First-principles data

N12-SX predicts that PCl3 (space group P6_3) (at p = 1.5 GPa) has a computed min. direct gap of 5.069 eV.
DFT (PBEsol) predicts that AlScIn2N4 (aluminum scandium indium nitride) (space group Cmmm) has a computed min. direct gap of 1.071 eV.
HSE06 hybrid DFT predicts that ScTaO4 (scandium tantalum oxide) (space group Cmmm) has a computed min. direct gap of 4.263 eV.
DFT-LDA predicts that ilmenite-type ZnSnO3 (space group R-3) (+1.5% biaxial strain in the (0001) plane) has a computed min. direct gap of 1.451 eV. In the lab, unstrained ZnSnO3 (R-3) shows a band gap of 3.7 eV (powder, optical absorption).
HISS gives BeSiP2 (space group Pna2_1) a computed min. direct gap of 2.403 eV, a directionally averaged hole effective mass (harmonic mean) of 0.370 m0, a Hill-averaged shear modulus G_H of 80.43 GPa, a VRH-averaged elastic modulus E of 192.4 GPa, an isotropic Poisson ratio (VRH) of 0.196 and a v_L (polycrystal) of 9.232 km/s.
DD-r2SCANH predicts that AlBiSbInO6 (space group R3) (at p = 2 GPa) has a computed min. direct gap of 4.978 eV.
evGW@r2SCAN gives CsRbGe2F6 (space group Pm) a computed min. direct gap of 7.300 eV.
r2SCAN meta-GGA gives Li2BaS2 (lithium barium sulfide) (space group P-3m1) a computed min. direct gap of 3.471 eV.
r2SCAN0 predicts that GaAl7Sb8 (gallium aluminum antimonide) (space group P3m1) has a computed min. direct gap of 2.061 eV.
HLE16 predicts that Cd3ZnTe4 (cadmium zinc telluride) (space group Amm2) (under uniaxial strain of -1.5% in the [100] direction) has a computed min. direct gap of 1.517 eV.
DFT-LDA gives Cs2PbF6 (cesium lead fluoride) (space group P-3m1) a computed min. direct gap of 3.964 eV.
HSE06+D3 gives CuC2N3 (space group Cmcm) (biaxially strained by -2% in the (001) plane) a computed min. direct gap of 3.969 eV.
DD-RSH-CAM predicts that C2H3AgClN (space group P2_1/m) (at p = 1.5 GPa) has a computed min. direct gap of 5.913 eV.
r2SCAN meta-GGA gives Ca3V2O8 (calcium vanadium oxide) (space group C2/m) a computed min. direct gap of 4.021 eV. Experimentally, Ca3V2O8 (R3c) has an optical gap of 3.5 eV (fundamental absorption boundary, optical absorption).
HSE06+D3(BJ) gives TlIn3H4O4 (space group P1) a computed min. direct gap of 1.335 eV, a directionally averaged hole effective mass (harmonic mean) of 1.772 m0, a Hill-averaged shear modulus G_H of 10.70 GPa, a VRH-averaged elastic modulus E of 28.79 GPa and an isotropic Poisson ratio (VRH) of 0.345.
sX-LDA gives La3Tl3Se2STe3 (space group Cm) a computed min. direct gap of 1.802 eV.
HISS predicts that K2PdF3Cl (space group Amm2) has a computed min. direct gap of 4.526 eV.
DSH+SOC gives Ba2AuO2Cl (space group R-3m) (+2% biaxial strain in the (11-20) plane, other dimensions held) a computed min. direct gap of 5.075 eV.
HSE06 hybrid DFT predicts that BeHgSn2As4 (beryllium mercury tin arsenide) (space group I-4) has a computed min. direct gap of 0.467 eV.
optB86b-vdW gives BePb3S2Te2 (space group R3m) a computed min. direct gap of 0.758 eV.
rVV10 gives MgZnSi2P4 (space group I-4) (same cell size and shape as CdZnSi2P4) a computed min. direct gap of 1.444 eV.
HSE06 hybrid DFT predicts that ZnGeN2 (space group I-42d) (biaxially strained by -1% in the (001) plane) has a computed min. direct gap of 3.096 eV. Experiment gives unstrained ZnGeN2 (Pna21) a band gap of 3.3 eV (approximate value).
N12-SX gives Mg2SSe (space group I4_1/amd) (at p = 2 GPa) a computed min. direct gap of 3.372 eV.
HSE06 hybrid DFT predicts that Li2O (lithium oxide) (space group Fm-3m) has a computed min. direct gap of 7.161 eV.
HSEsol predicts that SrCaSe4 (space group P2/c) has a computed min. direct gap of 2.231 eV, a directionally averaged hole effective mass (harmonic mean) of 0.488 m0, a Hill-averaged shear modulus G_H of 16.06 GPa, a VRH-averaged elastic modulus E of 42.75 GPa, an isotropic Poisson ratio (VRH) of 0.331 and a v_L (polycrystal) of 3.786 km/s.
PBE0-1/3 predicts that K2NaSb (space group F-43m) has a computed min. direct gap of 2.409 eV.
PBEsol+SOC gives Fr2TlGaCl6 (francium thallium gallium chloride) (space group Fm-3m) a computed min. direct gap of 2.827 eV.
HSE06 hybrid DFT predicts that InAu2AsTe4 (space group P1) has a computed min. direct gap of 0.922 eV.
DD-r2SCANH gives zinc-blende CdS (space group F-43m) (+1.5% uniaxial strain along [111]) a computed min. direct gap of 2.382 eV. Experimentally, unstrained CdS (zincblende, F-43m) has a band gap of 2.53 eV (0 K, direct).
evGW@r2SCAN gives Sr6S5Te (space group C2/m) (on the lattice of Ba6S5Te) a computed min. direct gap of 4.333 eV.
LMBJ predicts that MgGaAlSe2Te2 (space group C2) has a computed min. direct gap of 2.388 eV.
HSE06 hybrid DFT predicts that BaCu2Se2 (space group I41/amd) has a computed min. direct gap of 2.672 eV. In the lab, BaCu2Se2 (Pnma) shows an optical gap of 1.8 eV (roughly, at room temperature, by optical transmission and diffuse reflectance, on a polycrystal).